First-principles data

| compound | symmetry | expt. | functional | volume [Å³/atom] |
|---|---|---|---|---|
| rhombohedral PtCdF<sub>6</sub> | R-3, no. 148 | volume = 13.82 Å³/atom (diffraction) | PBEsol | 13.8 |
| tetragonal WP | I4<sub>1</sub>md, no. 109 | WP (Pnma): volume = 14.39 Å³/atom (diffraction) | PET-OMat-S (machine-learned potential) | 14.7 |